Calculated properties

Cs₂KI₃(112̄0) surface (space group P3̄m1), 10.5-Å-thick slab | LDA | theoretical minimum direct band gap 3.732 eV
CsAgTeCl₆ (space group P312) | GGA-PBEsol (remark: doubtful) | electron effective mass m* 1.72 m_e
Mg3Rh2NiIn3 (space group P-62m), (10-10) surface, 13.1 Å film | r2SCAN+rVV10 (remark: doubtful) | mean density of states in a window of roughly ±0.2 eV centred on EF 0.459 states/eV per atom
Nb₂VMo(110) surface (space group F4̄3m), 4.5-Å-thick slab | HSE06 | mean density of states in a window of roughly ±0.2 eV centred on EF 1.079 states/eV per atom
Ti5WMn4 (space group P4/mmm), neutral Ti vacancy (8-fold site), 40-atom cell | GGA-PBEsol | mean radial displacement of the defect's first coordination shell (positive outward) -0.039 Å | maximum atomic displacement in the host lattice 0.045 Å
TaMoRhCo (space group Fmmm) | PET-OMat-S (machine-learned potential) | formation energy per atom -0.18 eV atom⁻¹
Ti₂Pt (space group I4/mmm), Co dopant on a Pt site (Co_Pt), 1 out of 9 | MACE-MPA-0 (machine-learned potential) | substitutional energy 1.54 eV
HfTa2Se6 (space group C2/m), sheet, 2 layers | TM | mean density of states in a window of roughly ±0.2 eV centred on EF 0.506 states/eV per atom
LiZrPtGa (space group F4̄3m) | HSE06 | electron effective mass m* 1.48 m_e
Mg2Cd4S3Se3 (space group P2/m) | r²SCAN | a-axis length 6.750 Å | unit-cell parameter b 3.894 Å | c 9.537 Å
Ti2Cr2C3 (space group C2/m) | HSE12s | theoretical Eg 0.00 eV
Ca₂Rh(100) surface (space group I4/mcm), 10.4-Å-thick slab | r2SCAN+SOC | workfunction 2.60 eV
NbMoSe3Te (space group Pmn21), sheet, 3 layers | rVV10 | energy of cleavage 0.51 J/m2
BaIrRhB₂ (space group I4̄m2), neutral H at an interstitial site (Hᵢ), 25 atoms per supercell, pure elements as reference | LDA (remark: doubtful: it includes the strain energy of another functional's geometry) | formation enthalpy -0.87 eV
Ga₃Al₃AsSb₅ (space group Pm), Zn dopant on a Ga site (Zn_Ga) (site 1 of 3), 1 out of 6 | SOGGA | substitutional energy 0.46 eV
YZr₂Ga₉ (space group P4/mmm) | GAM (remark: doubtful) | mean density of states in a window of roughly ±0.4 eV centred on EF 0.392 states/eV per atom
NaCaClBr2 (space group Cmcm) | r2SCAN+D3(BJ) | theoretical Eg 5.02 eV
ZrSSe (space group Pm), Ta substituting for Zr (next to 4 S and 2 Se), 1 in 8 | r2SCAN+D3(BJ)-ATM (remark: doubtful: the moment doesn't fit the electron count, so bands are partly filled on this k-mesh) | theoretical maximum bandgap in the neighbourhood of the Fermi energy 0.290 eV | theoretical E_gap (HOMO-LUMO) 0.000 eV; vs expt.: undoped ZrSSe (alloy, P-3m1): band gap = 1.32 eV (optical absorption)
Zn5S3Te2 (space group Cm) | HISS | theoretical maximum bandgap in the neighbourhood of the Fermi energy 1.483 eV | theoretical E_gap (HOMO-LUMO) 1.483 eV
BeCdHg₃S₅ (space group P1) | r²SCAN | direction-averaged hole mass mh (harmonic mean) 0.299 m_e | energy relative to the composition-weighted average of BeCd₄S₅ and BeHg₄S₅ in their I4̄ forms 0.228 meV per atom
TaCrFe₂Ir₁₂ (space group Pmm2) | PET-OMat-S (machine-learned potential) (remark: not the ground state) | atomic volume 14.3 Å3/atom
Hf₆Si₂P (space group P31m), neutral Si vacancy (V_Si), 54 atoms per supercell, pure elements as reference | r²SCAN | formation enthalpy 4.02 eV
Al₆As₅Sb (space group Pm), neutral Al vacancy (V_Al) (site 2 of 6), 24 atoms/cell | MGGAC (remark: doubtful: the moment doesn't fit the electron count, so bands are partly filled on this k-mesh) | total spin magnetic moment of the cell 2.369 μ_B | maximum spin magnetic moment on a single atom 0.305 μ_B
WMo₂Ru₅ (space group Fmm2), neutral Mo-on-W antisite (Mo_W), 32 atoms per supercell, pure elements as reference | HSE06 (remark: doubtful: it includes the strain energy of another functional's geometry) | formation enthalpy 0.13 eV